DFT results

K4H2ClBr [P2/m], at 4 GPa; r2SCAN meta-GGA; lowest optical phonon frequency at Γ (imaginary shown as negative) 51.04 cm^-1; ⟨ε∞⟩ 2.616; polarization-averaged long-wavelength refractive index 1.617
Hg4RhNi [I4/mmm, tetragonal]; DFT-LDA; V/N 19.6 Å³/atom
Li2BaSe2 [P-3m1]; r2SCAN meta-GGA; ΔHf -1.79 eV per atom
Li2RaPbSe4 [I-42m, tetragonal]; DFT (PBEsol); ΔHf -1.02 eV per atom
MoPtNi2 [I4/mmm, tetragonal]; HSE06 hybrid DFT; V/N 12.7 Å³/atom
CsRbCa2Bi2 [P4mm, tetragonal]; r2SCAN meta-GGA (remark: without LO-TO splitting); top zone-centre optical mode 186 cm^-1
TaIr [Cmcm, orthorhombic]; PET-OMat-S (machine-learned potential); elastic-constant Debye temperature TD 277.8 K
SnSi2 [I-4m2, tetragonal]; GW (G₀W₀@r2SCAN); calculated band gap 0.76 eV
NbWRu6Si4 [I4/mmm, tetragonal], -0.5% uniaxial deformation along [001]; r2SCAN meta-GGA; electronic DOS in a window of about ±0.4 eV centered on the Fermi energy 0.455 states/eV per atom; strain energy per atom 0.254 meV/atom; longitudinal stress in uniaxial tension (+) or compression (−) -1.582 GPa
SrLa2PbO6 [R-3, rhombohedral]; DFT (PBEsol); ε(0) 18.2
In3AlAs2Sb2 [Pmm2, orthorhombic], +2% uniaxial deformation along [010]; GW (G₀W₀@r2SCAN); calculated direct band gap 0.410 eV
La4CuIn3 [Pmm2], +1% uniaxial strain along [010], other dimensions held; r2SCAN+D3(BJ); electronic DOS in a window of about ±0.2 eV centered on the Fermi energy 0.812 states/eV per atom; strain energy per atom 0.648 meV/atom; longitudinal stress in uniaxial tension (+) or compression (−) 0.685 GPa
InGa3AlN5 [R3m, rhombohedral]; SevenNet-l3i5 (machine-learned potential); ΔHf -0.52 eV per atom
HfSi2C3 [Imm2, orthorhombic]; r2SCAN meta-GGA; V/N 12.0 Å³/atom
RbYRuH6 [F-43m, cubic]; DFT (PBEsol); ΔHf -0.36 eV per atom
InSn [Pm-3m, cubic]; r2SCAN meta-GGA; V/N 27.0 Å³/atom
CsLi2Sb [R-3m]; r2SCANh; calculated direct band gap 1.396 eV
Y2Zr2PbSb [Imma]; vdW-DF-C09; calculated band gap 0.00 eV
Al4Pb [I4/m]; PBEsol+D3(BJ); ΔHf 0.24 eV per atom
Cu4S3O [I-42m, tetragonal], at a pressure of 2.5 GPa; PBEsol+DMFT; largest screened d-shell local moment in the paramagnetic phase 0.030 μB; maximum equal-time d-shell moment 0.537 μB; ratio of the quasiparticle effective mass to the band mass 1.036
HfPdCuIn [F-43m, cubic], ε_biax = +4.5% in the (110) plane; HSE06 hybrid DFT; calculated band gap 0.00 eV
B4SbAs3 [P-43m, cubic]; DD-r2SCANH; calculated band gap 1.61 eV
MgSb2 [I4122]; HSE06 hybrid DFT; calculated band gap 1.40 eV
In6WO12 [R-3, rhombohedral], under biaxial strain of +3% in the (0001) plane, other dimensions fixed; HSE06 hybrid DFT; calculated band gap 3.13 eV
HfTe [P-6m2]; r2SCAN meta-GGA (remark: without LO-TO splitting); top zone-centre optical mode 179 cm^-1
Sc3CuGa5 [P-62m, hexagonal]; HISS+SOC; V/N 17.0 Å³/atom
CaAgBi [F-43m, cubic]; PET-OMAD-S (machine-learned potential); aggregate compressional wave velocity VP 3.254 km s⁻¹; transverse acoustic velocity vT in polycrystalline form 1.779 km s⁻¹; elastic-constant Debye temperature TD 197.1 K [expt.: CaAgBi (P63mc): Debye temperature = 185 K (single crystal, calorimetric, low-temperature Cp/T fit with T^3 and T^5 terms)]
BaPbWO6 [P312, trigonal]; HSE06 hybrid DFT; calculated band gap 2.64 eV
SrTiP2O8 [P-3]; BLYP (remark: doubtful); hole eff. mass (directional harmonic avg.) 1.970 m0
TaRhNi [P63/mmc, hexagonal]; DFT (PBEsol); intrinsic resistivity at 300 K 24.2 μΩ cm
La4S2TeSeH4 [C2/m, monoclinic]; PET-MAD-S 1.6 (machine-learned potential); V/N 19.8 Å³/atom
wolframite-type gallium orthotantalate, ε_biax = -2.4% in the (001) plane; B3LYP (remark: without LO-TO splitting); top zone-centre optical mode 865 cm^-1